Calculated properties

compound & symmetry & system & theory & remark & result & observed \\
\hline
CsRbAu$_{2}$Te$_{2}$Se$_{4}$ & C2 & uniaxial [100] strain of +1% & PBEsol & - & elastic strain energy 0.231 meV/atom; uniaxial tensile stress (negative in compression) 0.240 GPa & - \\
TaPt$_{5}$ & Cmmm & - & r²SCAN & - & lowest zone-centre optic mode frequency (negative when imaginary) 91.32 1/cm & - \\
paraguanajuatite (Bi$_{2}$Se$_{3}$) & - & uniaxial [0001] strain of -3% & GFN1-xTB (tight binding) & - & volume 25.4 Å³/atom & unstrained Bi2Se3 (R-3m): volume 28.38 Å³/atom (diffraction) \\
MgTe & R-3m & +0.5% biaxial strain in the (0001) plane & MACE-MPA-0+D3(BJ) (machine-learned potential) & - & volume 32.3 Å³/atom & unstrained MgTe (P63mc): volume 33.00 Å³/atom (diffraction) \\
BaGaNbO5 & C2/c & - & r²SCAN+D3(BJ) & - & hole effective mass (harmonic mean over directions) 2.845 mₑ & - \\
Pt$_{3}$S$_{2}$SeOTe$_{2}$ & Cm & - & optPBE-vdW & - & volume 21.2 Å³/atom & - \\
La$_{3}$In$_{2}$ & I4/mmm & - & r²SCAN & doubtful: it relaxed to a cell whose proportions differ from the given one's by over 8% & lowest zone-centre optic mode frequency (negative when imaginary) 32.62 1/cm & - \\
V$_{4}$In$_{2}$CO & P$\bar{3}$m1 & - & HISS & - & volume 13.3 Å³/atom & - \\
Ti$_{2}$Ni$_{3}$Al & P4/mmm & - & HSE06 & - & C$_{33}$ 241.3 GPa; C$_{44}$ 75.77 GPa; Voigt-Reuss-Hill Poisson ratio ν$_{VRH}$ 0.326 & - \\
AlNbO$_{4}$ & F$\bar{4}$3m & - & r²SCAN & doubtful & hole effective mass (harmonic mean over directions) 2.350 mₑ & - \\
NiCuSb$_{2}$ & P$\bar{3}$m1 & +1% biaxial strain parallel to (11$\bar{2}$0) & HSE06 & - & calculated energy gap 0.00 eV & - \\
InB$_{3}$N$_{4}$ & P$\bar{4}$3m & - & PBEsol & - & lowest zone-centre optic mode frequency (negative when imaginary) 271.3 1/cm; average ε$_{∞}$ 5.659; directionally averaged lattice thermal conductivity κ$_{L}$ at 300 K 15.86 W/m-K; average κ$_{L}$ at 300 K (isotopically pure) 16.01 W/m-K; n$_{∞}$ (orientational average) 2.379; birefringence (n$_{e}$ − n$_{o}$) 0.000 & - \\
MgCdHgS3 & Imm2 & - & PBEsol & - & hole effective mass (harmonic mean over directions) 0.328 mₑ; VRH shear modulus G 16.98 GPa; Hill-averaged Young's modulus 46.52 GPa; Voigt-Reuss-Hill Poisson ratio ν$_{VRH}$ 0.369; longitudinal wave speed c$_{L}$ in a polycrystal 4.064 km s⁻¹ & - \\
CuAu$_{2}$In & P4/mmm & - & PET-OMAD-S (machine-learned potential) & - & C$_{44}$ 31.51 GPa; Voigt-Reuss-Hill Poisson ratio ν$_{VRH}$ 0.432; longitudinal wave speed c$_{L}$ in a polycrystal 3.209 km s⁻¹; transverse acoustic velocity v$_{T}$ in polycrystalline form 1.107 km s⁻¹; Θ$_{D}$ (elastic) 146.9 K & - \\
Hf$_{2}$NbN$_{2}$ & R3m & - & r²SCAN & - & DOS within ~0.2 eV of E$_{F}$ 0.350 states/eV per atom; free-carrier plasma energy averaged over all directions 2.930 eV; free-carrier plasma energy in the ab plane 2.992 eV; Drude plasma frequency for light polarized along c 2.800 eV; direction-averaged ρλ 21.32 10⁻¹⁶ Ω m²; resistivity–mean free path product in the basal plane 20.35 10⁻¹⁶ Ω m² & - \\
Ag$_{2}$CuSi & P4/mmm & - & PBEsol & doubtful: the cell is unstable against strain in DFT & C$_{11}$ 117.1 GPa; C$_{12}$ 135.1 GPa; C$_{13}$ 110.1 GPa; C$_{33}$ 182.0 GPa; C$_{44}$ 49.81 GPa & - \\
CdAl$_{2}$Te$_{4}$ & I422 & - & PBEsol & - & volume 29.2 Å³/atom & - \\
TaPt & Pmma & - & LDA & - & Fermi velocity averaged over the Fermi surface 3.932 10⁵ m/s & - \\
CuIn & P6$_{3}$/mmc & uniaxial [1$\bar{1}$00] strain of +3% & MACE-MPA-0 (machine-learned potential) & - & elastic strain energy 0.794 meV/atom; uniaxial tensile stress (negative in compression) 0.366 GPa & - \\
Ca$_{2}$Sb$_{2}$O$_{7}$ & C2/m & - & mBEEF & doubtful: the cell isn't fully relaxed & heat of formation -2.28 eV per atom & - \\
TlPbGaH$_{6}$ & P3m1 & - & HSE06 & - & calculated lowest direct bandgap 2.957 eV & - \\
Cd$_{4}$SnSb & P4/mmm & - & vdW-DF2 & - & DOS within ~0.2 eV of E$_{F}$ 0.523 states/eV per atom & - \\
KLaSe$_{2}$ & R$\bar{3}$m & in the KSmSe$_{2}$ lattice & r²SCAN+SOC & - & calculated lowest direct bandgap 2.674 eV & - \\
Ba$_{2}$Ag$_{5}$AsSe$_{5}$S & Cm & - & r²SCAN & - & electron band mass 0.53 mₑ & - \\